Computed values

We ran PET-OMat-S (machine-learned potential) on Fe₇Sc₂ (C2/m) and found that its bulk modulus is 104 GPa. When Zn2WMoN4 (P-6m2) is calculated with r²SCAN, the a-axis lattice constant is 2.909 Å, the length of lattice vector c is 10.76 Å, the density is 9.827 g/cc and the mean nearest-neighbor separation is 2.136 Å. We ran PET-MAD-S 1.6 (machine-learned potential) on CSSc₄Se (Imma) and found that its ΔHf is -1.36 eV/atom. When O₃SnZr (P4mm) (-1% uniaxial strain along [110]) is calculated with MACE-MPA-0+D3(BJ) (machine-learned potential), the E_strain is 0.567 meV/atom and the uniaxial stress σ (positive in tension) is -1.214 GPa. When carbon dioxide (P4₂/mnm) is calculated with vdW-DF-cx (remark: doubtful), the harmonic mean of the directional hole effective masses is 3.166 m₀. When Co3CuNi4 (P4/mmm) is calculated with EAM (force field), the V/N is 11.1 A^3/atom. When NbPt3 (P21/m) (at 5 GPa) is calculated with revTPSS, the density of states within about 0.4 eV of the Fermi energy is 0.508 states/eV per atom. When C₇H₃ClN₂O₂ (P1̄) (at 1.5 GPa) is calculated with r2SCAN+D3(BJ)-ATM, the V/N is 11.1 A^3/atom. Measurements on C7H3ClN2O2 (P-1) at ambient pressure find a volume of 12.91 Å³/atom (294 K, diffraction). We ran PBEsol+DMFT on Co₃IrNi (Imm2) (+2% biaxial strain in the (010) plane) and found that its maximum dynamically screened moment of a d shell in the paramagnetic state is 0.934 μ_B, its maximum equal-time d-shell moment is 1.660 μ_B and its quasiparticle mass renormalisation is 2.105. When GeIr₃ (Fm3̄m) is calculated with SevenNet-l3i5 (machine-learned potential), the lowest Γ-point phonon frequency excluding acoustic modes (imaginary reported as negative) is 32.24 cm⁻¹. We ran r²SCAN on CrN₅Nb₂Ti₂ (R3̄m) (R-3m order with 43% unlike pairs) (remark: doubtful) and found that its energy relative to the R3̄m ordering with 29% unlike pairs is -3.810 meV/atom. When TlSe-type In₀.₅Ga₀.₅Se (at 0.5 GPa) is calculated with GGA-PBEsol, the V/N is 24.2 A^3/atom. We ran PET-OMat-S (machine-learned potential) on Co₅Ni₄ (I4/mmm) (+0.75% shear strain between [001] and [110]) and found that its E_strain is 0.258 meV/atom and its shear stress σs is 1.025 GPa. When AgAl₃P₂Se₂ (P4̄m2) is calculated with r²SCAN, the V/N is 22.5 A^3/atom. When AsB₈P₃Sb₄ (C2) is calculated with LAK (remark: doubtful: it includes the strain energy of another functional's geometry), the ΔHf is 0.05 eV/atom. We ran r2SCAN+D3(BJ) on F₆NO₂Pt (Cmmm) and found that its V/N is 12.4 A^3/atom. We ran SevenNet-0 (machine-learned potential) on AgCo₄Ru₅ (P4/mmm) (+2% uniaxial strain along [100], other dimensions held) and found that its E_strain is 4.165 meV/atom and its uniaxial stress σ (positive in tension) is 5.091 GPa. We ran DFT-LDA on Sr4WSnO8 (P4/mmm) (+4.5% uniaxial strain along [100]) and found that its density of states within about 0.4 eV of the Fermi energy is 0.243 states/eV per atom. We ran r²SCAN on Hf₂O₈TiV (C222) (remark: doubtful) and found that its density of states within about 0.4 eV of the Fermi energy is 0.120 states/eV per atom. We ran M06-2X on ordered Ga₀.₁₂₅Al₀.₈₇₅P₀.₂₅As₀.₇₅ (Pm) (-2% biaxial strain in the (100) plane) and found that its theoretical minimum direct band gap is 4.249 eV. We ran GGA-PBEsol on CaMnO₂ (Pmmn) (at 2 GPa) and found that its largest atomic spin magnetic moment is 4.255 μ_B. When NaAcPb2S4 (Cccm) is calculated with PET-OMat-S+D3(BJ) (machine-learned potential), the shear sound speed (polycrystalline) is 2.051 km/s and the Debye characteristic temperature from elastic data is 230.0 K. We ran HSE on B₂Mn₅ (C2/c) and found that its theoretical band gap is 0.00 eV. When GeMgO₆Te (P312) is calculated with HSE, the ΔHf is -1.71 eV/atom. When H₂Na₂Te (C2/c) is calculated with HLE17 (remark: doubtful), the me* is 0.39 m₀. When ordered YSc₀.₅Al₀.₅N₂ (Pmm2) is calculated with r²SCAN, the harmonic mean of the directional hole effective masses is 0.381 m₀. When MgMnNNi₂ (P4/mmm) is calculated with LDA+SOC, the density of states within about 0.2 eV of the Fermi energy is 0.825 states/eV per atom, the largest atomic spin magnetic moment is 1.121 μ_B and the maximum absolute local orbital moment is 0.060 μ_B. We ran HSE on ordered Ga₀.₂Al₀.₈Sb (I4̄m2) and found that its Debye characteristic temperature from elastic data is 293.6 K. When CuGe₄ (P3₁21) is calculated with WC, the density of states within about 0.4 eV of the Fermi energy is 0.412 states/eV per atom. When Sr4Ga6O12S (I-43m) is calculated with GGA-PBEsol, the theoretical minimum direct band gap is 2.582 eV. We ran WC on HfN₂SiTi₄ (P6̄m2) and found that its density of states within about 0.2 eV of the Fermi energy is 0.663 states/eV per atom. When FeB2 (P6/mmm) is calculated with MACE-MPA-0 (machine-learned potential), the lowest Γ-point phonon frequency excluding acoustic modes (imaginary reported as negative) is 251.3 cm⁻¹.